Calculated properties

Formula; Space group; Case; Theory; Remark; Result; expt.
intermetallic IrCoCuAl; F-43m; -; HSE03; -; calculated band gap Eg 0.0 eV; -
Ba4Sr3MgSi4; Pm; -; PBEsol; -; "Hill shear modulus 17.02 GPa; E_VRH 43.16 GPa; maximum zone-centre vibrational frequency of the computational cell 234.5 cm^-1; enthalpy of mixing ΔH_mix from the Pnma end members BaSrSi and BaMgSi 16.27 meV/atom; Voigt-Reuss-Hill Poisson ratio ν_VRH 0.268; longitudinal sound speed in the polycrystalline material 3.650 km s⁻¹"; -
Ba₄Pt₈As₃P; C222; -; r2SCAN+D3(BJ); -; "D(E) averaged from about 0.4 eV below to about 0.4 eV above EF 0.348 states/eV per atom; enthalpy of mixing ΔH_mix from the I41/amd end members BaPt₂P and BaPt₂As -4.074 meV/atom"; -
IST; Immm; (100)-oriented surface, 8.6-Å-thick slab; PBEsol; -; surface energy γ 0.4 J/m^2; -
PdAu3Sn6; P21/c; (001) surface, 14.4 Å film; r2SCAN; doubtful: the cells may differ in a second way, such as a distortion that only some of them made, so their differences needn't come from the stated change; work function φ 4.2 eV; -
strontium silver gallium germanide (SrAg₂GaGe); I4mm; -; PBEsol+D3(BJ); doubtful: it includes the strain energy of another functional's geometry; E_form -0.4 eV/atom; -
Ti2Pd; Fmmm; -; HSEsol; -; calculated band gap Eg 0.0 eV; -
Fe3Co2Ni7; Pm; -; HSE06; -; "D(E) averaged from about 0.4 eV below to about 0.4 eV above EF 0.197 states/eV per atom; spin polarisation near the Fermi level -3.09 %; highest spin magnetic moment among all atomic sites 3.391 μB"; -
sodium zinc tin sulfide (Na₂ZnSn₂S₆); Fdd2; antimony replacing tin, on 1 of 8 sublattice sites; PBEsol; doubtful; "net spin magnetisation per cell 0.499 μB; highest spin magnetic moment among all atomic sites 0.130 μB"; -
MgCd₂SeTe₂; P3m1; neutral hydrogen interstitial defect, simulation box of 36 atoms; r2SCAN50; doubtful; calculated largest eigenvalue gap in the neighborhood of the Fermi level 2.216 eV; -
intermetallic CrRh₇; Fm-3m; -; HSE06; -; "D(E) averaged from about 0.4 eV below to about 0.4 eV above EF 0.757 states/eV per atom; spin polarisation near the Fermi level 11.37 %; highest spin magnetic moment among all atomic sites 3.365 μB"; -
intermetallic Ca₂Pt₄AuSn₃; P-4m2; neutral vacant platinum site (site 1 of 3), simulation box of 30 atoms; HSE06; -; D(E) averaged from about 0.4 eV below to about 0.4 eV above EF 0.388 states/eV per atom; -
rubidium potassium chloride (RbK₃Cl₈); P1; -; r2SCAN; -; calculated band gap Eg 3.0 eV; -
intermetallic CaPdAuGa₂; -; film with its surfaces parallel to the (100) planes, roughly 8 angstroms thick, using the ordered phase's crystallographic axes, outermost gold atoms replaced by silver; HSEsol; -; calculated band gap Eg 0.0 eV; -
lithium uranium iron phosphide (LiUFe₄P₄); Cmmm; sulfur replacing phosphorus (site 1 of 2), x_S = 8.33%; HSE06; -; D(E) averaged from about 0.4 eV below to about 0.4 eV above EF 0.369 states/eV per atom; -
tantalum niobium carbide (Ta₂NbC₃); P-3m1; (10-10)-oriented surface, 8.2-Å-thick slab; optB88-vdW; doubtful: it includes the strain energy of another functional's geometry; surface energy γ 3.5 J/m^2; -
CrB-type YGe; Cmcm; (110)-oriented surface, 11.8-Å-thick slab; mBEEF; -; D(E) averaged from about 0.2 eV below to about 0.2 eV above EF 0.654 states/eV per atom; -
Mo2Ga2C; P63/mmc; Si substituting for Mo, 1 in 16; WC; -; D(E) averaged from about 0.4 eV below to about 0.4 eV above EF 0.449 states/eV per atom; -
GeSi₅; Pm; arsenic replacing germanium, on 1 of 8 sublattice sites; r2SCAN+rVV10+SOC; doubtful: it includes the strain energy of another functional's geometry; substitution energy 0.5 eV; -
Hg4Zn2Se3Te3; Pm; Bi substituting for Te (next to 4 Hg), 1 in 6; HSE06; doubtful; "net spin magnetisation per cell 0.250 μB; highest spin magnetic moment among all atomic sites 0.075 μB"; -
yttrium silver sulfide (YAgS₂); P-42₁m; (001)-oriented surface, 16.3-Å-thick slab; HISS; -; IP 6.1 eV; -
Mg₃Zn₃S₅Se; Cm; neutral vacant zinc site (site 1 of 2), simulation box of 36 atoms; HSE06; -; "mean radial displacement of the defect's first coordination shell (positive outward) -0.262 angstrom; largest displacement magnitude among host-lattice atoms 0.941 angstrom"; -
scandium copper silicide (ScCu₂Si); Cmcm; tin replacing silicon, on 1 of 8 sublattice sites; r2SCAN; -; "a-axis length 3.897 angstrom; lattice parameter b 9.561 angstrom; c lattice constant 6.362 angstrom; doped-site bond distance d_avg, averaged over the 9 nearest neighbours 2.692 angstrom; lattice volume change on a per-atom basis 2.282 %"; -
ruthenium tungsten oxide (RuWO₅); Pmma; (100)-oriented surface, 7.7-Å-thick slab; HSE03; -; calculated band gap Eg 0.0 eV; -
ruthenium cobalt nickel silicide (RuCoNi₆Si₈); Pm; germanium replacing silicon (site 7 of 8), on 1 of 16 sublattice sites; r2SCAN; -; substitution energy 0.6 eV; -
cadmium zinc oxide (Cd₅ZnO₆); C2/m; (010)-oriented surface, 9.8-Å-thick slab; r2SCAN; -; calculated band gap Eg 0.0 eV; Cd5ZnO6 (alloy, Fm-3m): optical gap 2.88 eV (film, optical absorption)
indium gallium phosphide (In₃Ga₂P₅); Imm2; (100)-oriented surface, 8.0-Å-thick slab; HSEsol; doubtful: it includes the strain energy of another functional's geometry; surface energy γ 0.8 J/m^2; -
Ir₂O₂F₃; -; film with its surfaces parallel to the (001) planes, roughly 11 angstroms thick, using the ordered phase's crystallographic axes, outermost fluorine atoms replaced by chlorine; LDA; -; "spin polarisation near the Fermi level 8.33 %; highest spin magnetic moment among all atomic sites 0.567 μB"; -
Li2O; Pnma; Fe substituting for Li (3-fold site), 1 in 16; MGGAC; -; "calculated largest eigenvalue gap in the neighborhood of the Fermi level 1.767 eV; calculated energy separation between the highest filled and lowest empty states 1.620 eV"; undoped Li2O (Fm-3m): band gap 8.0 eV
intermetallic HfZr₂Ag; P4/mmm; (110)-oriented surface, 4.4-Å-thick slab; HSE06; doubtful: it includes the strain energy of another functional's geometry; surface energy γ 1.6 J/m^2; -
Y₃Te₂Se; I4/mmm; (100)-oriented surface, 8.4-Å-thick slab; HSE06; -; D(E) averaged from about 0.2 eV below to about 0.2 eV above EF 0.550 states/eV per atom; -
intermetallic Ca₂AuGa; Fm-3m; (110)-oriented surface, 5.1-Å-thick slab; HSE06; doubtful; D(E) averaged from about 0.2 eV below to about 0.2 eV above EF 0.499 states/eV per atom; -